CoNi6O8 [Immm, No. 71]
functional: r²SCAN
volume: 9.4 Å³ per atom

P2Pd2Sr [I4/mmm, No. 139]
functional: r²SCAN
volume: 17.6 Å³ per atom
experimental value: volume = 17.48 Å³/atom (diffraction)